First-principles data

DFT-PBE gives MoRu₂IrO₈ (Pmmm, orthorhombic) a volumetric mass density of 7.817 g/cm^3, a mean distance to the closest neighbouring atom of 1.969 Å, an a of 3.148 Å, a lattice parameter b of 6.441 Å, a unit cell dimension c of 6.478 Å and a mean Mo-site bond distance (CN = 6) of 1.986 Å.

DFT-PBE predicts that spinel LiTi₂O₄ (biaxial ε_∥ = +3%, (001) plane) has a volumetric mass density of 3.576 g/cm^3, a mean distance to the closest neighbouring atom of 2.007 Å, a shortest O nearest-neighbour distance of 2.000 Å, a longest O bond length in the first coordination shell of 2.051 Å and a strain perpendicular to the (001) plane of -2.919 %.

DFT-PBE gives berlinite AlPO₄ a volumetric mass density of 2.452 g/cm^3, a mean distance to the closest neighbouring atom of 1.574 Å, an a of 5.061 Å, a unit cell dimension c of 11.17 Å and a mean P-site bond distance (CN = 4) of 1.539 Å. Measurements on it find a density of 2.556 g/cm³ (trigonal, single crystal, 298 K) and a = 4.942 Å (berlinite, 298 K, X-ray diffraction).

DFT-PBE gives Cd2P2O7 (C2/m) a volumetric mass density of 4.641 g/cm^3, a mean distance to the closest neighbouring atom of 1.676 Å, an a of 6.922 Å, a lattice parameter b of 9.028 Å, a unit cell dimension c of 4.666 Å and a cell angle beta (conventional cell) of 101.8 degrees. When Cd2P2O7 (P-1) is measured, the density is 4.965 g/cm³ (288 K).

DFT-PBEsol gives YSc₃AlN₅ (R3m, rhombohedral) a volumetric mass density of 4.746 g/cm^3, a mean distance to the closest neighbouring atom of 2.221 Å, an a of 3.171 Å, a unit cell dimension c of 38.66 Å and a mean Al-site bond distance (CN = 6) of 2.145 Å.

DFT-PBEsol gives VZrTiN₃ (P3m1, trigonal) a volumetric mass density of 6.521 g/cm^3, a mean distance to the closest neighbouring atom of 2.121 Å, an a of 3.043 Å, a unit cell dimension c of 7.369 Å and a mean V-site bond distance (CN = 6) of 2.093 Å.

DFT-PBE predicts that Mn₂Ni₅ (Immm, orthorhombic) has a volumetric mass density of 8.207 g/cm^3, a mean distance to the closest neighbouring atom of 2.501 Å, an a of 2.635 Å, a lattice parameter b of 3.405 Å, a unit cell dimension c of 18.19 Å and a mean Mn-site bond distance (CN = 12) of 2.569 Å.

DFT-PBEsol gives GaLu₃O₆ (R3, rhombohedral) a volumetric mass density of 9.416 g/cm^3, a mean distance to the closest neighbouring atom of 2.067 Å, an a of 5.435 Å and a unit cell dimension c of 14.28 Å.

DFT-PBEsol gives ThGa (Pm3̄m, cubic) a volumetric mass density of 10.30 g/cm^3, a mean distance to the closest neighbouring atom of 3.161 Å, an a of 3.650 Å and a shortest interatomic distance involving Ga of 3.161 Å.

DFT-r2SCAN predicts that ZnRh2O4 (Fd-3m) has a volumetric mass density of 7.166 g/cm^3, a mean distance to the closest neighbouring atom of 2.010 Å, an a of 8.533 Å and a mean Zn-site bond distance (CN = 4) of 1.994 Å. Experiment gives it a = 8.54 Å (spinel).

rev-vdW-DF2 gives TiPtS₄ (P2/m, monoclinic) a volumetric mass density of 5.437 g/cm^3, a mean distance to the closest neighbouring atom of 2.417 Å, an a of 5.593 Å, a lattice parameter b of 3.492 Å, a unit cell dimension c of 5.806 Å and a cell angle beta (conventional cell) of 91.64 degrees.

DFT-PBE gives BaSrHf₂O₆ (P4/mmm, tetragonal) a volumetric mass density of 7.764 g/cm^3, a mean distance to the closest neighbouring atom of 2.248 Å, an a of 4.170 Å, a unit cell dimension c of 8.339 Å and a mean Hf-site bond distance (CN = 6) of 2.085 Å.

DFT-PBEsol predicts that HfNb₃N₄ (Pm3̄m, cubic) has a volumetric mass density of 9.928 g/cm^3, a mean distance to the closest neighbouring atom of 2.206 Å, an a of 4.411 Å and a mean Nb-site bond distance (CN = 6) of 2.206 Å.

DFT-PBE predicts that AlSn (Pm3̄m, cubic) has a volumetric mass density of 5.318 g/cm^3, a mean distance to the closest neighbouring atom of 3.092 Å, an a of 3.570 Å and a shortest interatomic distance involving Sn of 3.092 Å.

DFT-PBEsol gives SnCu₃Hf₄O₁₂ (Im3̄, cubic) a volumetric mass density of 8.764 g/cm^3, a mean distance to the closest neighbouring atom of 2.032 Å, an a of 7.723 Å and a mean Cu-site bond distance (CN = 4) of 1.972 Å.

DFT-PBEsol predicts that ordered RuGe₀.₅Si₀.₅ (P2₁/m, monoclinic) has a volumetric mass density of 9.052 g/cm^3, a mean distance to the closest neighbouring atom of 2.446 Å, an a of 5.819 Å, a lattice parameter b of 2.980 Å, a unit cell dimension c of 6.410 Å and a cell angle beta (conventional cell) of 90.58 degrees.

DFT-PBEsol gives TlGaSeTe (Pm, monoclinic) a volumetric mass density of 7.252 g/cm^3, a mean distance to the closest neighbouring atom of 2.704 Å, an a of 8.177 Å, a lattice parameter b of 6.575 Å, a unit cell dimension c of 8.189 Å and a cell angle beta (conventional cell) of 90.87 degrees.

DFT-r2SCAN predicts that GaB₂As₃ (P3m1, trigonal) has a volumetric mass density of 5.284 g/cm^3, a mean distance to the closest neighbouring atom of 2.129 Å, an a of 3.584 Å, a unit cell dimension c of 8.928 Å and a mean B-site bond distance (CN = 4) of 2.147 Å.

DFT-PBE predicts that Sr₂ZrNbO₆ (P4/mmm, tetragonal) has a volumetric mass density of 5.414 g/cm^3, a mean distance to the closest neighbouring atom of 2.215 Å, an a of 4.115 Å, a unit cell dimension c of 8.248 Å and a mean Zr-site bond distance (CN = 6) of 2.073 Å.

DFT-PBEsol predicts that LiNi₂Tl (P6₃/mmc, hexagonal) has a volumetric mass density of 9.653 g/cm^3, a mean distance to the closest neighbouring atom of 2.462 Å, an a of 4.171 Å, a unit cell dimension c of 7.506 Å and a mean Ni-site bond distance (CN = 11) of 2.620 Å.

DFT-PBEsol predicts that Co2IrPd2Si5 (P4mm) has a volumetric mass density of 8.937 g/cm^3, a mean distance to the closest neighbouring atom of 2.470 Å, an a of 2.847 Å, a unit cell dimension c of 15.21 Å and a mean Ir-site bond distance (CN = 12) of 2.668 Å.

DFT (LDA) gives Nb₄GeC₃ (P4̄3m, cubic) a volumetric mass density of 6.358 g/cm^3, a mean distance to the closest neighbouring atom of 2.132 Å, an a of 5.006 Å and a mean Nb-site bond distance (CN = 4) of 2.187 Å.

DFT-PBEsol gives LiMgPtSn (F4̄3m, cubic) a volumetric mass density of 8.681 g/cm^3, a mean distance to the closest neighbouring atom of 2.778 Å, an a of 6.415 Å and a mean Pt-site bond distance (CN = 8) of 2.778 Å. In the lab, it shows a = 6.397 Å (diffraction).

DFT-PBEsol predicts that L12 Fe3Pt (Pm-3m) (+2.4% biaxial strain in the (001) plane) has a volumetric mass density of 11.92 g/cm^3, a mean distance to the closest neighbouring atom of 2.589 Å, a shortest Fe nearest-neighbour distance of 2.589 Å, a longest Fe bond length in the first coordination shell of 2.670 Å and a strain perpendicular to the (001) plane of -3.888 %.